PbTiO$_2$Te (space group P4/mmm) | r2SCAN meta-GGA | volume 19 Å³ per atom
zinc blende CdS (space group F-43m) | DFT-LDA (remark: doubtful: it includes the strain energy of another functional's geometry) | energy relative to the wurtzite structure 0.55 meV/atom
PtCoO$_2$ (space group R-3m), (11-20) biaxial strain, ε = +1.5% | revPBE | density of states within about 0.2 eV of the Fermi level 0.200 states/eV per atom | mean Fermi velocity 5.481 10⁵ m/s
W (space group Im-3m) | DFT-LDA | density of states within about 0.2 eV of the Fermi level 0.479 states/eV per atom | mean Fermi velocity 8.404 10⁵ m/s | shear modulus (Hill average) 159.4 GPa | Young's modulus (Hill average) 413.0 GPa | elastic constant C11 566.0 GPa | elastic constant C12 222.4 GPa; vs lab value: shear modulus 160.6 GPa (bcc), Young's modulus 415 GPa (293 K), C11 501 GPa (bcc, single crystal, 298 K), C12 204.37 GPa (cubic, single crystal, 297 K)
LaBiAl2O6 (space group P42/mcm) | r²SCAN+rVV10 (remark: doubtful: it includes the strain energy of another functional's geometry) | formation energy -3.1 eV per atom
GaAl$_5$P$_2$Sb$_4$ (space group Cm), +4.5% strain along [010], no Poisson relaxation | DFT (PBEsol) | hole mass (harmonic mean over directions) 0.191 m_e | energy relative to the unstrained cell 16.62 meV/atom | uniaxial stress, positive in tension 4.415 GPa
orthorhombic SiSe2 (space group Ibam) | CHGNet 0.3.0+D3(BJ) (machine-learned potential) | volume 26 Å³ per atom; vs lab value: volume 28.25 Å³/atom (diffraction)
rutile FeF$_2$ (space group P4$_2$/mnm) | MACE-MPA-0 (machine-learned potential) | lowest optical phonon at the zone centre (negative if imaginary) 71.69 cm⁻¹